Simulation summary

1. zincblende GeC in F-43m, #216, -1.5% biaxial strain in the (110) plane: PET-OMAD-S (machine-learned potential) cell volume per atom 11.6 Å3/atom
2. rhombohedral ordered Mg$_{0.5}$Cd$_{0.5}$S in R-3m, #166, +1.5% biaxial strain in the (0001) plane: PET-OMat-S (machine-learned potential) energy relative to the unstrained structure 3.587 meV/atom, mean biaxial stress (tension positive) 1.941 GPa
3. cubic Te in Pm-3m, #221: DFT-LDA DOS within ~0.2 eV of E$_F$ 0.560 states/eV per atom
4. Ag8O3S in P-42m: MACE-MPA-0 (machine-learned potential) (remark: doubtful: it relaxed to a cell whose proportions differ from the given one's by over 8%; without LO-TO splitting) ω$_{max}$(Γ) 475 cm-1
5. tetragonal TiTaRu$_2$ in P4/mmm, #123, -1% uniaxial strain along [001]: PET-OMat-S (machine-learned potential) energy relative to the unstrained structure 0.687 meV/atom, uniaxial stress (tension positive) -1.348 GPa
6. monoclinic K$_2$Na$_6$Mn$_5$O$_{10}$ in Cm, #8: r²SCAN magnetic moment per atom 0.74 μB/atom
7. VWN2 in Pmn21, +4.5% biaxial strain in the (001) plane: GGA-PBEsol DOS within ~0.2 eV of E$_F$ 0.629 states/eV per atom, energy relative to the unstrained structure 34.99 meV/atom, mean biaxial stress (tension positive) 10.19 GPa
8. SnO2 in P3121: GGA-PBEsol lowest optical phonon frequency at Γ (imaginary shown as negative) 96.36 cm-1, average high-frequency dielectric constant 3.956, orientationally averaged refractive index in the long-wavelength limit 1.989 [experiment: SnO2 (P42/mnm): electronic permittivity 4.05 (average over crystal directions); SnO2 (tetragonal, P42/mnm): refractive index 1.996 (at 589 nm)]